Q: What does PBEsol give for SrAs2O6 in No. 162?
A: The ρ is 4.894 g/cc, the ⟨d_NN⟩ is 1.927 angstrom, the lattice parameter a is 4.902 angstrom, the cell length c is 5.436 angstrom and the ⟨d_NN⟩ (Sr site, 6-fold coordination) is 2.510 angstrom.
Experiment gives it a = 4.85, c = 5.41 Å (PbSb2O6 type).

Task: estimate the SOGGA result for AlZn2Ti3 in No. 65.
Answer: electronic density of states near the Fermi level (within about 0.2 eV) 0.970 states/eV per atom

Task: estimate the WC result for Mn3Pt2 in P4/mmm (+2% uniaxial strain along [100], other dimensions held) (remark: not the ground state; doubtful).
Answer: magnetization M 1.8 Bohr magnetons per atom

Task: estimate the PBEsol result for BiNiRbF6 in No. 143.
Answer: cell volume per atom 18 Å³/atom

Q: What does r2SCAN give for Ta4SiCN2 in Pmm2?
A: The ΔE_f is -0.5 eV/atom.

Task: estimate the r2SCAN result for AlCo2Cr in No. 225 (-1% equibiaxial strain in (001)).
Answer: electronic density of states near the Fermi level (within about 0.2 eV) 0.627 states/eV per atom, mean Fermi velocity ⟨v_F⟩ 2.025 10⁵ m/s, spin polarization near the Fermi level 92.92 %, maximum site-projected spin moment 1.572 Bohr magnetons, ΔE vs. the undeformed cell 2.032 meV atom⁻¹ and half-trace of the in-plane stress tensor (compression negative) -2.808 GPa

Q: What does HISS give for Ga4HgP4Te in No. 160?
A: The cell volume per atom is 22 Å³/atom.

Q: What does MACE-MPA-0 (machine-learned potential) give for Zr3HfB4 in No. 8?
A: The cell volume per atom is 13 Å³/atom.

Q: What does WC give for Mo2ZrN3 in No. 187?
A: The ΔE_f is -1.0 eV/atom.

Q: What does LDA give for InCuSTe in No. 24?
A: The ΔE_f is -0.4 eV/atom.

Task: estimate the PBEsol result for Mg4CsPAs2 in No. 123 (-1% equibiaxial strain in (100)).
Answer: computed VBM–CBM gap 1.1 eV

Q: What does AM05 give for CdMgSSe in No. 156?
A: The cell volume per atom is 26 Å³/atom.

Task: estimate the MN15-L result for SnO2 in No. 40.
Answer: computed smallest valence-to-conduction band gap at the same k-point 2.679 eV
Measurements on SnO2 (rutile, P42/mnm) find a band gap of 3.7 eV.

Task: estimate the Stillinger-Weber (force field) result for CdSe in No. 136.
Answer: cell volume per atom 30 Å³/atom
Experiment gives CdSe (P63mc) a volume of 28.05 Å³/atom (diffraction).

Task: estimate the PET-OMat-S (machine-learned potential) result for B2Ga2Al3Sb7 in R3m (remark: without LO-TO splitting).
Answer: top zone-centre optical mode 525 1/cm

Task: estimate the r2SCAN+D3(BJ) result for Hf3S2Se2Te2 in P3m1 (-1.5% biaxial strain in the (0001) plane).
Answer: cell volume per atom 25 Å³/atom

Task: estimate the r2SCAN result for GaAl3BAs5 in R3m (-0.75% biaxial strain in the (0001) plane).
Answer: ΔE vs. the undeformed cell 1.322 meV atom⁻¹ and half-trace of the in-plane stress tensor (compression negative) -1.356 GPa

Q: What does HSE06 give for NiIn2 in P4/mmm?
A: The bulk elastic modulus is 89 GPa.

Task: estimate the PET-MAD-S 1.6 (machine-learned potential) result for CuPtYLa in No. 38.
Answer: isotropic shear modulus μ (Hill approximation) 19.09 GPa, Hill-averaged Young's modulus 52.14 GPa, Poisson's ratio (Hill) 0.365, longitudinal sound velocity v_l (polycrystalline) 3.235 km s⁻¹, polycrystalline shear wave velocity 1.490 km s⁻¹ and Debye temperature (elastic) 174.5 K

Task: estimate the B1WC result for SnIn2Te2S3 in No. 1 (remark: doubtful: it includes the strain energy of another functional's geometry).
Answer: mixing energy relative to In2SnS5 and In2SnTe5 in the P1 structure 19.74 meV atom⁻¹

Task: estimate the PET-OMAD-S (machine-learned potential) result for Cs3Ag3P2 in R-3m.
Answer: cell volume per atom 30 Å³/atom

Task: estimate the LDA result for TaPd2 in Cmcm (+1.6% biaxial strain in the (001) plane, other dimensions held).
Answer: electronic density of states near the Fermi level (within about 0.2 eV) 0.703 states/eV per atom, ΔE vs. the undeformed cell 13.75 meV atom⁻¹ and half-trace of the in-plane stress tensor (compression negative) 8.552 GPa

Q: What does SCAN give for Y3MgN in No. 221 (-1.5% equibiaxial strain in (001))?
A: The ΔE vs. the undeformed cell is 5.096 meV atom⁻¹ and the half-trace of the in-plane stress tensor (compression negative) is -2.390 GPa.

Q: What does r2SCAN+D3(BJ)-ATM give for ilmenite-type TiZnO3 in No. 148 (+1.2% equibiaxial strain in (0001))?
A: The total (electronic + ionic) dielectric constant is 26.
Measurements on unstrained TiZnO3 (ilmenite, R-3) find a static permittivity of 19 (ceramic, microwave, 10 GHz).